First-principles data

C₂PbSi (No. 25) / DFT-PBEsol / calculated E_gap 0.00 eV
InN₂Sc (No. 166) / DFT-PBEsol / ΔH_f -0.95 eV atom⁻¹
hexagonal WC (P-6m2), +3% biaxial strain in the (0001) plane, other dimensions held / DFT-r2SCAN / calculated E_gap 0.00 eV; vs experiment: unstrained WC (P-6m2): band gap 0 eV (a metal, no gap)
HfN₆V₂Zr₃ (No. 164) / MACE-MPA-0 (machine-learned potential) / bulk modulus B 226 GPa
AlB₃Ga₂N₆ (No. 38) / PBE+D3(BJ) / a-axis lattice constant 6.212 Å / lattice constant b 2.920 Å / lattice parameter c 15.14 Å / crystal density 3.420 g/cc / average nearest-neighbor distance 1.678 Å
HfN₆Nb₅ (No. 12), under uniaxial strain of -1.5% in the [100] direction / SevenNet-0 (machine-learned potential) / cell volume per atom 11.1 Å³ per atom
Lu6GaAlC2 (P4/mmm) / PET-OMat-S (machine-learned potential) / ΔH_f -0.54 eV atom⁻¹
KLiN₂Sn (No. 115), (100) plane strained biaxially by +1% / AM05 / effective mass of electrons 0.21 m₀
β-gallium mononitride, (110) plane strained biaxially by +2% / r2SCAN+D4 / calculated E_gap 1.85 eV; vs experiment: unstrained GaN (zincblende, F-43m): band gap 3.3 eV (0 K, direct)
Fe₇Ni₃Rh₄ (No. 6) / RPBE (remark: doubtful: it includes the strain energy of another functional's geometry) / ΔH_f 0.00 eV atom⁻¹
face-centered cubic cobalt metal / DFT (LDA) / Debye characteristic temperature from elastic data 557.9 K; vs experiment: Debye temperature 410 K (cubic)
4H-stannic sulfide / HSE06@PBE / calculated smallest direct gap 2.193 eV; vs experiment: SnS2 (P-3m1): smallest direct gap 2.88 eV (optical measurement)
AlGaIn₆N₈ (No. 156) / PBE+D3(BJ) (remark: doubtful: it includes the strain energy of another functional's geometry) / ΔH_f -0.19 eV atom⁻¹
Ge₄Pb (No. 119) / DFT-r2SCAN (remark: doubtful) / density of electronic states g(E) within roughly 0.2 eV on either side of the Fermi level 0.074 states/eV per atom
BiMnO₃ (bismuth manganese trioxide) (No. 221) / DFT (LDA) (remark: doubtful: it includes the strain energy of another functional's geometry) / E − E(R3m) 54.42 meV atom⁻¹
CGe₃ (No. 156) / rSCAN (remark: doubtful: it includes the strain energy of another functional's geometry) / ΔH_f 0.55 eV atom⁻¹